Compound & Symmetry & Functional & Remark & Result & expt. \\
\hline
P$\bar{3}$m1 Ta$_2$C(0001)/Fd$\bar{3}$m C(111) interface, coincidence cell 2 & - & r2SCAN+rVV10 with HSE06 band edges & this method failed a lab check: a barrier's change between two metals on one substrate & electron barrier 4.41 eV; hole barrier 0.893 eV & - \\
F$\bar{4}$3m GaAs(110) covered by Pnnm CaCl$_2$(100), coincidence cell 2 & - & r2SCAN+rVV10 & - & work of separation 0.403 J/m²; shortest distance across 2.32 Å; interface dipole 0.455 eV & - \\
Ga$_2$AsSb(110) with an Ir overlayer & - & r2SCAN with HSE06 band edges & this method failed a lab check: a barrier's change between two contacts on one III–V crystal; this method failed a lab check: a barrier's change between two nitrides or other such compounds on Si or Ge & electron barrier 0.0749 eV; hole barrier 0.337 eV & - \\
Cs2PtCl6 (110) (Fm-3m)/SrS2 (112) (I4/mcm) heterojunction & - & r2SCAN+rVV10 with HSE06 band edges & - & valence offset (film less substrate) -2.48 eV; conduction offset (film less substrate) -1.70 eV & - \\
Fm$\bar{3}$m CaF$_2$(110)/Pnma Ca$_3$SiO(100) heterostructure & - & r2SCAN+rVV10 with HSE06 band edges & - & valence offset (film less substrate) -7.70 eV; conduction offset (film less substrate) 1.24 eV & - \\
P42/mnm IrO2(110) on P42/mnm ZnF2(110) & - & r2SCAN+rVV10 & - & shortest distance across 1.97 Å; interface dipole -0.270 eV & - \\
Fm$\bar{3}$m K$_2$S(110)/R$\bar{3}$m KPrS$_2$(0001) heterostructure, coincidence cell 2 & - & r2SCAN+rVV10 with HSE06 band edges & 4f levels left out & valence offset (film less substrate) 0.0698 eV; conduction offset (film less substrate) 0.349 eV & - \\
P$\bar{6}$m2 WN(10$\bar{1}$0)/Fm$\bar{3}$m CaSe(100) interface & - & r2SCAN+rVV10 with HSE06 band edges & this method failed a lab check: a barrier's change between two metals on one substrate & electron barrier 1.76 eV; hole barrier 1.09 eV & - \\
F-43m GaAs(100) on I4/mmm K2MgH4(001) & - & r2SCAN+rVV10 & - & work of separation 0.649 J/m²; shortest distance across 1.77 Å; interface dipole 3.18 eV & - \\
Fm-3m NdTe(100) on F-43m SiC(110) & - & r2SCAN+rVV10 with HSE06 band edges & this method failed a lab check: a barrier's change between two metals on one substrate; 4f levels left out & electron barrier 0.829 eV; hole barrier 1.39 eV & - \\
tetragonal Zn$_3$P$_2$ & - & r2SCAN & - & volume 18.3 Å³ per atom & volume = 18.59 Å³/atom (diffraction) \\
R$\bar{3}$c GaF$_3$(10$\bar{1}$4)/R$\bar{3}$c AlF$_3$(10$\bar{1}$4) heterostructure, coincidence cell 2 & - & r2SCAN+rVV10 with HSE06 band edges & - & valence offset (film less substrate) -0.186 eV; conduction offset (film less substrate) -3.17 eV & - \\
R$\bar{3}$c Ni$_3$C(01$\bar{1}$2) covered by P4$_2$/mnm RuO$_2$(100) & - & r2SCAN+rVV10 & - & work of separation 2.60 J/m²; shortest distance across 1.86 Å; contact potential 1.30 eV & - \\
Fm$\bar{3}$m Au(111)/R$\bar{3}$ ZnPdF$_6$(0001) interface & - & r2SCAN+rVV10 with HSE06 band edges & this method failed a lab check: a barrier's change between two metals on one substrate & electron barrier 0.785 eV; hole barrier 3.12 eV & - \\
R$\bar{3}$m Bi$_2$Se$_3$(0001)/P$\bar{3}$m1 BaMg$_2$Sb$_2$(0001) heterostructure & - & r2SCAN+rVV10 with HSE06 band edges & - & valence offset (film less substrate) -1.22 eV; conduction offset (film less substrate) -2.16 eV & - \\
Fm$\bar{3}$m TiN(100)/P$\bar{6}$2m CaAgP(10$\bar{1}$0) interface & - & r2SCAN+rVV10 with HSE06 band edges & this method failed a lab check: a barrier's change between two metals on one substrate & electron barrier 0.156 eV; hole barrier -0.0140 eV & - \\
YInO$_3$/PbHfO$_3$ heterojunction on BaTiO$_3$(001) & - & a dielectric-dependent hybrid with spin–orbit coupling & this method failed a lab check: barrier for electrons & electron barrier from the first layer into the second -1.27 eV & - \\
P4$_2$/mnm ZnF$_2$(100)/P4$_2$/ncm AuI(001) heterostructure & - & r2SCAN+rVV10 with HSE06 band edges & - & valence offset (film less substrate) -5.24 eV; conduction offset (film less substrate) -1.19 eV & - \\
I$\bar{4}$2d CuAlS$_2$(110)/F$\bar{4}$3m GaP(110) heterostructure & - & r2SCAN+rVV10 with HSE06 band edges & - & valence offset (film less substrate) -0.603 eV; conduction offset (film less substrate) 0.320 eV & - \\
Si(111) with a La$_5$Si$_3$ overlayer & - & r2SCAN with HSE06 band edges & - & electron barrier 0.409 eV; hole barrier 0.710 eV & - \\
F$\bar{4}$3m CuI(110)/I$\bar{4}$2d CdSiAs$_2$(101) heterostructure & - & r2SCAN+rVV10 with HSE06 band edges & - & valence offset (film less substrate) -0.502 eV; conduction offset (film less substrate) 0.600 eV & - \\
R-3m Sb(0001) on P42/mnm ZnF2(100) & - & r2SCAN+rVV10 & - & shortest distance across 2.90 Å; interface dipole -0.658 eV & - \\
Pna2$_1$ MgGeN$_2$(100) covered by Fm$\bar{3}$m Al(111) & - & r2SCAN+rVV10 & this method failed a lab check: work of separation & work of separation 1.91 J/m² & - \\
R$\bar{3}$m NaInS$_2$(10$\bar{1}$4) covered by Fd$\bar{3}$m C(100) & - & r2SCAN+rVV10 & - & work of separation 1.01 J/m²; shortest distance across 1.83 Å; interface dipole 1.66 eV & - \\
GaInTeO$_6$ & P4$_2$nm & r2SCAN+rVV10 & - & formation energy -1.66 eV per atom & - \\
Os(0001) on Ta-ended Ta2N(10−11) (ε-Fe2N structure) & - & r2SCAN+rVV10 & - & work of separation 5.44 J/m²; work of adhesion (at most twice the metal's surface energy) 5.44 J/m²; spacing 1.88 Å & - \\
I4$_1$/amd ScVO$_4$(110) covered by Fm$\bar{3}$m BaSe(100) & - & r2SCAN+rVV10 & - & work of separation 0.392 J/m²; shortest distance across 2.75 Å; interface dipole -0.592 eV & - \\
Fm-3m Au(111) on P-3m1 CaMg2As2(0001) & - & r2SCAN+rVV10 & - & shortest distance across 2.64 Å; interface dipole 1.80 eV & - \\
Fm$\bar{3}$m SrF$_2$(110)/Pnma Bi$_2$S$_3$(100) heterostructure & - & r2SCAN+rVV10 with HSE06 band edges & - & valence offset (film less substrate) -3.21 eV; conduction offset (film less substrate) 4.23 eV & - \\
I4/mcm Ba$_3$SiO$_5$(001) covered by Fd$\bar{3}$m TiW(100) [bcc (100)] & - & r2SCAN+rVV10 & this method failed a lab check: work of separation & work of separation 1.34 J/m² & - \\
F$\bar{4}$3m BN(110) covered by Pm$\bar{3}$m RuAl(110) & - & r2SCAN+rVV10 & this method failed a lab check: work of separation & work of separation 2.20 J/m² & - \\
CdS(0001) with a ZrSi$_2$ overlayer & - & r2SCAN & - & interface energy -0.917 J/m² & - \\